Computed values

[MS-B86bl] Cr₂₃C₆ in Fm3̄m: formation energy = 0.06 eV per atom [measured: formation enthalpy = -289.9 kJ/mol (298 K, adiabatic oxygen combustion calorimetry)]
[HSE] MoCr₈ in I4/mmm (remark: doubtful: it includes the strain energy of another functional's geometry): formation energy = 0.96 eV per atom
[GGA-PBEsol] A15 V3Si in Pm-3n: formation energy = -0.52 eV per atom [measured: formation enthalpy = -36.9 kcal/mol (298 K)]
[optB86b-vdW] titanium(IV) selenide in Fd3̄m (remark: doubtful: it includes the strain energy of another functional's geometry): formation energy = -1.13 eV per atom